DFT results

We ran LDA on a 2D sheet of ordered In₀.₅Ga₀.₅S (R3m, No. 160) (3-layer) (remark: doubtful) and found that its electron affinity (EA) is 4.27 eV.
When the (112̄0) Ga₂NAs surface (R3m, No. 160) (5.4-Å-thick slab) is calculated with GGA-PBE, the electron affinity (EA) is 4.58 eV.
When the (112̄0) GeSi₂ surface (P3m1, No. 156) (7.8 Å layer with hydrogen surface passivation) is calculated with LDA, the electron affinity (EA) is 3.30 eV.
We ran HSE on a tellurium atom occupying a sulfur lattice site (TeS) in a sheet of B₆C₃SeS₂ (on 1 of 6 sublattice sites) (remark: doubtful) and found that its electron affinity (EA) is 3.27 eV.
We ran revPBE on the (100) hafnium silicon selenide surface (P4/nmm, No. 129) (7.1-Å-thick slab) and found that its electron affinity (EA) is 4.77 eV.
We ran PW91 on the (001) tetragonal gamma-lithium aluminium oxide surface (4.7-Å-thick slab) and found that its electron affinity (EA) is 2.62 eV.
When the (111) surface of Cs2SeBr6 (Fm-3m) (6.2 Å film) is calculated with LDA, the electron affinity (EA) is 4.35 eV.
When a sheet of WMoSe4 (Pmmn) (1 layer) is calculated with HSE06@PBE, the electron affinity (EA) is 3.28 eV.
When the (100) digallium trisulfide surface (Imm2, No. 44) (9.1-Å-thick slab) is calculated with LDA, the electron affinity (EA) is 4.30 eV.
When a 2D sheet of WMo₂S₂Se₄ (Cm, No. 8) (2-layer) is calculated with optB88-vdW (remark: doubtful), the electron affinity (EA) is 4.06 eV.
When the (001) magnesium monoxide surface (6.3-Å-thick slab) is calculated with r²SCAN, the electron affinity (EA) is 1.29 eV. Measurements on MgO (Fm-3m) find an electron affinity of 1 eV.
We ran LDA on the (100) surface of α-KHF2 (I4/mcm) (13.7 Å film) and found that its electron affinity (EA) is 1.61 eV.
When the (112̄0) BaTaSbO₆ surface (P312, No. 149) (5.4-Å-thick slab) is calculated with HSE06@PBE, the electron affinity (EA) is 3.27 eV.
We ran GGA-PBE on the (112̄0) trilithium arsenide surface (P6/mmm, No. 191) (4.5-Å-thick slab) and found that its electron affinity (EA) is 2.30 eV.
We ran r2SCAN+rVV10 on a sheet of 2H-MoTe2 (P63/mmc) (3 layers) and found that its electron affinity (EA) is 3.97 eV. In the lab, MoTe2 (P63/mmc) shows an electron affinity of 4.14 eV (film, 5.6 nm, UPS valence edge combined with the Tauc gap).
We ran LDA on a 2D sheet of 1T-hafnium(IV) sulfide (2-layer) and found that its electron affinity (EA) is 5.49 eV.